Simulation summary

Crystal  Space group  Case  Method  Remark  E$_{vac}$ − E$_{CBM}$ [eV]  expt.
Zn$_2$Na$_2$S$_3$ (010) surface  P2$_1$/c, monoclinic  7.1 Å film  GGA-PBEsol  -  2.43  -
rock salt CdO (001) surface  -  18.8 Å film  r2SCAN meta-GGA  -  4.78  -
tetragonal BiOBr  P4/nmm, tetragonal  free-standing 2D crystal, 3 layers  HSE06@PBE  -  4.65  -
BiScSb$_2$Se$_6$  -  free-standing 2D crystal  GGA-PBEsol  doubtful  5.03  -
rock-salt CaO  Fm-3m  (001) surface, 14.2 Å film  DFT-LDA  -  1.27  CaO (Fm-3m): electron affinity 0.8 eV (approximate)
ordered GeS$_{0.2}$Te$_{0.8}$ (010) surface  Cm, monoclinic  8.1 Å film  GGA-PBEsol  -  4.02  -
Al2NP  P3m1  (11-20) surface, 6.9 Å film  HSE06 hybrid DFT  -  3.39  -
In2SeS  -  sheet  GGA-PBE  doubtful  4.48  -
ZnCd$_3$S$_2$Se$_2$ (010) surface  Cm, monoclinic  6.3 Å film  GGA-PBE  -  4.10  -
zinc-blende SiGe  F-43m  (110) surface, 13.9 Å film, hydrogen-capped  GGA-PBE  -  3.53  -
GaIn$_5$Se$_4$S$_2$  Cm, monoclinic  free-standing 2D crystal, 2 layers  PBEsol+D3(BJ)  doubtful  4.66  -
Ge$_2$CO$_2$  I-4m2, tetragonal  free-standing 2D crystal, 2 layers  PBE0@PBE  -  5.01  -
ordered GaTe$_{0.5}$Se$_{0.5}$  -  neutral $\mathrm{V_{Te}}$ (site 3 of 3) in a sheet, 36-atom cell  revPBE  doubtful  3.84  -
ordered Hf$_{0.5}$Zr$_{0.5}$O$_2$ (010) surface  P2$_1$/m, monoclinic  3.6 Å film  HSE06@PBE  -  1.81  -
ordered In$_{0.5}$Al$_{0.5}$Sb (11-20) surface  R3m, rhombohedral  4.5 Å film  PBE+D3  -  3.73  -
ordered AlP$_{0.5}$Sb$_{0.5}$ (11-20) surface  R3m, rhombohedral  8.2 Å film  HSE06@PBE  -  3.98  -
WSTe  R3m, rhombohedral  free-standing 2D crystal, 2 layers  PBE0@PBE  doubtful  2.49  -
Al$_4$GeO$_8$ (001) surface  C2/m, monoclinic  7.6 Å film  GGA-PBE  -  4.90  -
zinc blende GaP (110) surface  F-43m, cubic  11.7 Å film  PBE0@PBE  -  3.61  electron affinity 3.74 eV ((110) face, photoemission ionisation energy less the band gap)
MgO  Fm-3m  (110) surface, 8.9 Å film  HSE06@PBE  -  2.32  MgO (Fm-3m): electron affinity 0.85 eV
CsI (001) surface  Fm-3m, cubic  15.3 Å film  r2SCAN meta-GGA  -  1.10  CsI (Pm-3m): electron affinity 0.1 eV
ferroelectric LiNbO3  R3c  (11-20) surface, 5.2 Å film  HSE06@PBE  -  2.65  LiNbO3 (R3c): electron affinity 1.5 eV
ZrSSe  P3m1  sheet, 1 layer  HSE06@PBE  -  4.69  -
CuLiO$_2$ (100) surface  C2/m, monoclinic  7.5 Å film  WC  -  5.82  -
PbFBr (100) surface  P4/nmm, tetragonal  8.3 Å film  HSE06@PBE  -  2.83  -
delta-GaSe  -  free-standing 2D crystal, 1 layer  DFT-LDA  -  4.20  GaSe (phase not stated): electron affinity 3.35 eV
MnKCsH$_6$ (110) surface  F-43m, cubic  6.0 Å film  GGA-PBE  -  2.42  -
Cd$_2$PCl (11-20) surface  R3m, rhombohedral  4.3 Å film  WC  -  3.66  -
NbTaLi$_2$O$_6$ (11-20) surface  R-3, rhombohedral  7.7 Å film  GGA-PBEsol  -  4.20  -
ZnPS$_3$  C2/m, monoclinic  free-standing 2D crystal, 3 layers  PBE+D3(BJ)  -  3.91  -
zircon-type ScAsO$_4$ (110) surface  -  4.8 Å film  DFT-LDA  -  5.04  -
zinc-blende InSb  F-43m  (110) surface, 7.0 Å film  revTPSS  -  4.40  electron affinity 4.59 eV (single crystal, (110) face, photoelectric threshold minus gap)